Calculated properties

[PBE] Ce₂Ir₄Si₃P (space group No. 99): magnetic moment = 0.1 μB/atom
[r²SCAN+rVV10] Ga(SO4)F (space group C2/c): formation energy = -1.9 eV/atom
[PBEsol, harmonic] ThOsBr (space group No. 164): lowest optical phonon at Γ (negative if imaginary) by PBEsol = 48 cm⁻¹, highest phonon at Γ without the LO shift by PBEsol = 172 cm⁻¹, lowest phonon among the waves that double the cell (negative if imaginary) by PBEsol = 5 cm⁻¹, most imaginary phonon (negative, or 0 if there is none) by PBEsol = 0 cm⁻¹, top of the phonon spectrum by PBEsol = 176 cm⁻¹, mean phonon frequency by PBEsol = 90 cm⁻¹
[r²SCAN+U fit to orders, Monte Carlo] Ni₅MnO₆ (space group No. 164): Néel temperature by the fit to orders = 313 K
[r²SCAN+rVV10] cubic thallium iodide: bulk modulus = 23 GPa [measured: TlI (Cmcm): bulk modulus = 17.1 GPa]
[r2SCAN] CeYCo₆B₄ (space group No. 191): formation energy = -0.4 eV/atom
[r²SCAN+rVV10] K2NiAs2 (space group Cmcm): volume = 27 Å³/atom [measured: volume = 26.32 Å³/atom (diffraction)]
[r2SCAN] GdNbN2 (space group R-3m): calculated band gap = 0.0 eV
[r2SCAN] Li₃Er₃Sb₄ (space group No. 220): formation energy = -0.8 eV/atom
[r²SCAN+rVV10] YRhTe (space group No. 216): bulk modulus = 110 GPa
[r²SCAN+U] nickel dichromate (space group No. 4): magnetic moment = 0.0 μB/atom
[PBE] Mn2Os (space group Fd-3m): largest atomic moment = 0.57 μB, magnetisation = 0.34 T, size of the spin polarisation at Fermi level = 63 %, lead of parallel spins over the best other order = 9 meV per magnetic atom
[HSEsol] KYS2 (space group R-3m): formation energy = -2.1 eV/atom
[r²SCAN+rVV10] RbSbTe₂ (space group No. 15): calculated band gap = 1.1 eV
[PBE] bismuth oxyfluoride (space group No. 44): magnetic moment = 0.0 μB/atom
[r2SCAN] KAu₄Sn₂ (space group No. 120): magnetic moment = 0.0 μB/atom